monoclinic NRuW (P2/m, #10) by PET-OMAD-S (machine-learned potential) -> volume 11.4 Å3/atom
monoclinic AlAsO4 (P2/c, #13) by r²SCAN+D3(BJ)-ATM -> average electronic part of the relative permittivity 3.709, long-wavelength index of refraction (isotropic average) 1.926; vs expt.: AlAsO4 (trigonal, P3121): refractive index = 1.596 (at 589.6 nm)
K2NaLiZn2Se4 (C222), on the lattice of K2NaLiZn2Te4 by HISS -> theoretical Eg^dir 2.472 eV
L12 Au3Ni (Pm-3m, #221) by hybrid DFT (HSE06) -> formation enthalpy 0.14 eV/atom
tetragonal Hf4Ni (I4/m, #87), at 6 GPa by SevenNet-0 (machine-learned potential) (remark: without LO-TO splitting) -> highest-frequency Γ mode without LO–TO splitting 140 cm-1
tetragonal B2NP (I-42d, #122) by DFT-LDA -> electron effective mass m* 0.33 mₑ
hexagonal La2O3 (P-3m1, #164), +1.5% uniaxial strain along [1-100] by DFT-LDA -> volume 15.6 Å3/atom; vs expt.: unstrained La2O3 (Ia-3): volume = 18.62 Å³/atom (diffraction)
triclinic AlCa2CoO5 (P1, #1) by DFT (PBEsol) (remark: not the ground state) -> magnetic moment 0.33 μB/atom
TaZrC2 (Pmmn), on the lattice of TaNbC2 by DFT-LDA -> N(E) within ~0.2 eV of EF 0.270 states/eV per atom
tetragonal Al4SSn2Te (I-4, #82) by DFT (PBEsol) -> lowest zone-center optical phonon frequency (negative if imaginary) 57.81 cm-1
orthorhombic PbS2Se2Sn3 (Cmmm, #65) by DFT (r2SCAN) -> largest normal-mode wavenumber at the simulation cell's Brillouin-zone center 203.2 cm-1
orthorhombic AgAl4Cu3 (Cmmm, #65) by DFT-LDA (remark: doubtful: it includes the strain energy of another functional's geometry) -> formation enthalpy -0.13 eV/atom
Ni3Sb (Pm-3m) by hybrid DFT (HSE06) -> theoretical energy gap 0.00 eV
hexagonal AlB8Ta3 (P6/mmm, #191) by DFT (r2SCAN) -> volume 9.0 Å3/atom
Mg2CdZnSe4 (I-42m) by DFT (r2SCAN) -> volume 25.9 Å3/atom
Sc3ZnAl3Si2 (P-62m) by DFT (r2SCAN) -> lattice constant a 6.733 angstrom, unit-cell edge length c 3.927 angstrom, density ρ 3.634 g/cm3, mean nearest-neighbour distance 2.621 angstrom
tetragonal GaKPo2 (I4/mcm, #140) by hybrid DFT (HSE06) -> theoretical Eg^dir 1.228 eV
orthorhombic Ge5Sn (Imm2, #44), +3% biaxial strain in the (010) plane by DFT (r2SCAN) -> N(E) within ~0.2 eV of EF 0.034 states/eV per atom, energy relative to the unstrained structure 19.56 meV atom⁻¹, average in-plane normal stress (+ tensile, − compressive) 3.967 GPa
trigonal CGePb10 (P3m1, #156) by DFT (r2SCAN) -> theoretical energy gap 0.00 eV
tetragonal BaGa2IrRh (I-4m2, #119) by PET-OMat-S (machine-learned potential) -> lowest zone-center optical phonon frequency (negative if imaginary) 84.63 cm-1
MgYSc2O (P4/mmm) by DFT (r2SCAN) -> bulk resistivity at room temperature 35.0 uOhm cm
Au2CoSnS4 (I-42m) by DFT (PBEsol) -> volume 20.9 Å3/atom
tetragonal LaLuO8V2 (I-4m2, #119), on the lattice of LuInV2O8 by hybrid DFT (HSE06) -> theoretical Eg^dir 4.765 eV
monoclinic HfIr6Sc4Ti (C2/m, #12) by rev-vdW-DF2 -> N(E) within ~0.4 eV of EF 0.513 states/eV per atom